DFT results

Formula & Space group & Case & Theory & Remark & Result & expt. \\
\hline
trigonal LuY$_2$LaO$_6$ & P3m1 & - & DFT-r2SCAN & without LO-TO splitting & top zone-centre optical mode 555 cm⁻¹ & - \\
monoclinic Sn$_5$SiO$_{12}$ & Cm & - & optB86b-vdW & - & theoretical E$_{gap}$ 1.55 eV & - \\
orthorhombic SnO & Pmn2$_1$ & - & DFT (LDA) & without LO-TO splitting & top zone-centre optical mode 480 cm⁻¹ & - \\
akimotoite (MgSiO$_3$) & - & shear strain of +4.5% between the [11$\bar{2}$0] and [0001] directions & DFT-HSE06 & without LO-TO splitting & top zone-centre optical mode 827 cm⁻¹ & unstrained MgSiO3 (R-3): highest zone-centre phonon 802 cm⁻¹ (powder, 293 K, Raman spectroscopy) \\
tetragonal ZnPdHfSi$_2$ & I$\bar{4}$m2 & - & DFT-HSE06 & without LO-TO splitting & top zone-centre optical mode 560 cm⁻¹ & - \\
monoclinic Al$_8$CdCaO$_{14}$ & C2 & - & DFT-r2SCAN & - & lowest optical-branch frequency at the BZ center (negative for an imaginary mode) 102.1 cm⁻¹; average electronic part of the relative permittivity 2.777; zero-frequency electronic refractive index (directional average) 1.666 & - \\
AuGaTe2 & I-42d & - & DFT-r2SCAN & without LO-TO splitting & top zone-centre optical mode 198 cm⁻¹ & - \\
orthorhombic Al$_4$PdNiRu$_4$ & Amm2 & uniaxial strain ε = -1.5% along [001] & DFT-PBEsol & - & lowest optical-branch frequency at the BZ center (negative for an imaginary mode) -53.94 cm⁻¹ & - \\
tetragonal In$_2$TiLa$_5$N$_2$ & I4/mmm & - & WC & - & average volume per atom 24.2 Å3/atom & - \\
monoclinic Ir$_2$TaHf & Pm & - & DFT-HSE06 & - & average volume per atom 17.0 Å3/atom & - \\
tetragonal AuNbTi & P4/nmm & - & SevenNet-l3i5 (machine-learned potential) & without LO-TO splitting & top zone-centre optical mode 210 cm⁻¹ & - \\
tetragonal ZnAgCaSi$_2$ & I$\bar{4}$m2 & - & mBEEF & - & theoretical E$_{gap}$ 0.00 eV & - \\
tetragonal NiPt$_2$CoFe$_2$ & P4mm & - & r2SCAN+rVV10 & - & average volume per atom 12.8 Å3/atom & - \\
trigonal Al$_3$In$_3$As$_2$Sb$_4$ & P3m1 & - & DFT-HSE06 & - & average volume per atom 29.9 Å3/atom & - \\
trigonal CsSbTeO$_6$ & P312 & - & DFT-HSE06 & doubtful: it includes the strain energy of another functional's geometry & ΔH$_f$ -1.42 eV atom⁻¹ & - \\
NbIr2Cu & I4/mmm & - & DFT-PBEsol & without LO-TO splitting & top zone-centre optical mode 215 cm⁻¹ & - \\
rhombohedral Lu$_2$AsBi & R$\bar{3}$m & - & DFT-HSE06 & - & average volume per atom 26.4 Å3/atom & - \\
tetragonal Zn$_2$AgTa & P4mm & fixed TaCuZn$_2$ cell & DFT-PBEsol & - & room-temperature resistivity 8.2 μΩ cm & - \\
orthorhombic AlTi$_2$SiGe & Imm2 & fixed Hf$_2$AlSiGe cell & DFT-HSE06 & - & density of states within about 0.2 eV of the Fermi energy 0.501 states/eV per atom & - \\
tetragonal SiSe$_2$ & I$\bar{4}$2d & - & PET-OMAD-S (machine-learned potential) & - & bulk modulus B$_0$ 21 GPa & - \\
RbKBr2 & Fm-3m & - & PET-MAD-S 1.6 (machine-learned potential) & - & lowest optical-branch frequency at the BZ center (negative for an imaginary mode) 79.72 cm⁻¹ & - \\
rhombohedral CdPbSe$_2$ & R3m & - & SCAN & - & directional harmonic mean hole mass ⟨1/m$_h$*⟩⁻¹ 0.701 m₀ & - \\
HZnOF & Pnma & +3% shear strain between [100] and [010] & DFT-PBEsol & without LO-TO splitting & top zone-centre optical mode 3418 cm⁻¹ & - \\
Mg2SiO4 & P-3m1 & - & DFT-r2SCAN & - & lattice constant a 5.939 Å; c 4.777 Å; crystal density 3.202 g/cm^3; mean NN distance 1.768 Å & Mg2SiO4 (Pnma): density 3.222 g/cm³ (300 K) \\
monoclinic InAg$_8$Au$_2$Sb & C2/m & pressurized to 2.5 GPa & DFT-PBEsol & - & lowest optical-branch frequency at the BZ center (negative for an imaginary mode) 54.77 cm⁻¹ & - \\
CaCu4Cd & F-43m & - & mBEEF & - & density of states within about 0.2 eV of the Fermi energy 0.527 states/eV per atom & - \\
Mg2SiTe4 & I-42m & - & DFT (LDA) & - & average volume per atom 32.5 Å3/atom & - \\
rhombohedral AlIn$_6$As$_6$Sb & R3m & fixed In$_6$AlP$_6$Sb cell & DFT-HSE06 & - & theoretical smallest valence-to-conduction band gap at the same k-point 0.274 eV & - \\
monoclinic Zn$_4$Au$_4$InMgBa$_2$ & C2/m & - & DFT-PBEsol & - & average volume per atom 22.1 Å3/atom & - \\
trigonal WVNb & P3m1 & - & DFT-r2SCAN & - & room-temperature resistivity 16.4 μΩ cm & - \\
Si2GeP4 & Imma & - & LDA (VWN) & - & theoretical E$_{gap}$ 0.00 eV & - \\
tetragonal CuTi$_2$B$_2$ & P4/mbm & - & optB86b-vdW & - & theoretical E$_{gap}$ 0.00 eV & - \\